crystal; space group; case; theory; calculated smallest direct gap [eV]; measured
rhombohedral S3Se2Zn5; R3m; -; LDA; 1.453; -
β-BiKS2; -; -; PBE0@PBE; 3.081; BiKS2 (alloy, Fm-3m): band gap = 1.23 eV (diffuse reflectance)
Zn2SeS; P3m1; -1% uniaxial strain along [11-20]; GGA-PBEsol; 1.394; -
T2-phase NaNbO3; -; -; HSE06@PBE; 3.948; NaNbO3 (Pbcm): smallest direct gap = 4.45 eV (295 K, spectroscopic ellipsometry)